DFT results

AM05 predicts that YSi3 in I4/mmm has a density of states within about 0.4 eV of the Fermi level of 0.363 states/eV per atom.
DFT-PBEsol predicts that the Ge(P) defect (site 1 of 7) in Ga7AlP7As in Cm (1 out of 14) (remark: doubtful) has a net spin moment of the cell of 0.332 μB and a largest spin moment on one atom of 0.062 μB.
PET-OMat-S (machine-learned potential) gives Zr3CoGe2 in Pnma (remark: without LO-TO splitting) a top optical phonon of 274 cm-1.
SOGGA11 predicts that the Ni(Mn) defect in MnRh2S4 in I41/amd (1 out of 4) has a net spin moment of the cell of 3.001 μB and a largest spin moment on one atom of 3.876 μB.
BLYP predicts that a neutral Sn-on-Sb antisite in a sheet of SnBiSbTe4 (28-atom cell) (remark: doubtful) has a work function of 4.77 eV.
DFT-HSE06 predicts that the (001) surface of SrCa2Te3 in Immm (20.4 Å film) has a mean distance to the nearest neighbour of 3.175 Å, a distance between the film's outermost nuclei of 18.64 Å and a shortest distance between two atoms of 3.081 Å.
DFT-PBEsol predicts that HfTaNb2C4 in R3m has a volume of 11.3 Å³/atom.
DFT-r2SCAN gives the Pd(Ni) defect in BaNi2Cu3 in Cmcm (1 out of 8) a lattice constant a of 10.15 Å, a lattice constant b of 7.984 Å, a lattice constant c of 4.965 Å, a mean distance from the doped site to its 8 nearest neighbours of 2.537 Å and a change in volume per atom of 1.828 %.
DFT-PBEsol predicts that Hf6AlAs2 in P-62m has a density of states within about 0.2 eV of the Fermi level of 0.281 states/eV per atom, a shear modulus (Hill average) of 73.33 GPa, a Young's modulus (Hill average) of 186.8 GPa, an elastic constant C11 of 240.7 GPa, an elastic constant C12 of 96.67 GPa and an elastic constant C13 of 94.79 GPa.
r2SCAN+D3(BJ) gives the Cd(Ga) defect in AgGaP2Se6 in P-31c (1 out of 4) a net spin moment of the cell of 0.998 μB and a largest spin moment on one atom of 0.141 μB.
DFT-r2SCAN predicts that Cd4HgS2Se3 in P1 has a lattice constant a of 4.273 Å, a lattice constant b of 6.034 Å and a lattice constant c of 11.30 Å.
PBEsol+D3(BJ)+SOC gives a two-dimensional (2D) nanosheet of AsSeCl in P3m1 (N = 2 layers) a hole mass (harmonic mean over directions) of 0.756 m_e.
DFT-PBEsol predicts that La4O in Pm-3m has a density of states within about 0.4 eV of the Fermi level of 1.084 states/eV per atom.
HISS gives Ta4IrCo (101) in P4/mcc (9.8 Å thick) (remark: doubtful: it includes the strain energy of another functional's geometry) a surface energy of 3.01 J/m2.
DFT-PBEsol predicts that La2Fe2In in P4/mbm has a density of states within about 0.4 eV of the Fermi level of 1.028 states/eV per atom, a spin polarisation near the Fermi level of -28.49 % and a largest spin moment on one atom of 1.808 μB.
DFT-PBEsol gives the (010) surface of alpha-PbO2 in Pbcn (14.8 Å film) an ionization energy of 7.31 eV.
r2SCAN+D3(BJ) predicts that MgHN in Ama2 has a calculated widest gap near the Fermi level of 3.231 eV and a calculated gap between filled and empty levels of 3.231 eV.
PET-OMat-S (machine-learned potential) predicts that the neutral Cu(i) defect in Ag6Cu in R-3m (in the silver-rich limit, using a cell of 28 atoms) has a defect formation energy of 1.40 eV.
HISS predicts that BiAs3Se6 (010) in P21/m (7.7 Å thick) has an ionization energy of 5.88 eV.
DFT-PBEsol gives the (100) surface of DyMn2Ge2 in I4/mmm (7.8 Å film) a net moment of 1.80 μB/atom.
DFT-HSE06 gives Cd2SnSiAs4 (100) in I-4 (6.0 Å thick) an electron affinity of 3.56 eV.
DFT-r2SCAN gives the Sc(La) defect in Ba2LaTaO6 in C2/m (1 out of 4) a lattice constant a of 10.48 Å, a lattice constant b of 6.045 Å, a lattice constant c of 6.085 Å, a mean distance from the doped site to its 6 nearest neighbours of 2.185 Å and a change in volume per atom of -2.740 %.
DFT-r2SCAN predicts that MnAu6Ag2 (001) in C2/m (16.4 Å thick) has a work function of 4.21 eV.
PET-OMAD-S (machine-learned potential) predicts that Sc2PtSn in P4/mmm has a bulk modulus of 90 GPa.
r2SCAN+rVV10 predicts that rhombohedral chromic chloride has a largest spin moment on one atom of 2.955 μB. Experiment gives it an ordered moment of 2.86 μB (for Cr, at 5.5 K, by neutron diffraction, on a single crystal).
SevenNet-0 (machine-learned potential) predicts that Mg3CdB8 in P6/mmm has a bulk modulus of 154 GPa.
MS-B86bl predicts that Sc3Se2S (001) in Immm (5.7 Å thick) has a work function of 2.83 eV.
DFT-PBEsol predicts that Sr2MgIr4Ge3 in P-4m2 has a density of states within about 0.4 eV of the Fermi level of 0.379 states/eV per atom.
BEEF-vdW predicts that a neutral C interstitial in MoNiB2 in P21/m (32-atom cell) has a density of states within about 0.4 eV of the Fermi level of 0.340 states/eV per atom.
SOGGA predicts that Gd substituting for Ra in Ra2VNbO6 in I4/mmm (1 in 6) (remark: not the ground state; doubtful: it includes the strain energy of another functional's geometry) has a substitution energy of -0.41 eV.
DFT-r2SCAN predicts that the As(P) defect in pyrite-type platinum diphosphide (1 out of 32) has a substitution energy of 0.45 eV.
DFT-PBEsol gives Al substituting for Zn (site 2 of 4) in Hf3VZn8 in Cm (1 in 24) a density of states within about 0.4 eV of the Fermi level of 0.698 states/eV per atom, a spin polarisation near the Fermi level of -18.84 %, a net spin moment of the cell of 5.089 μB and a largest spin moment on one atom of 2.030 μB.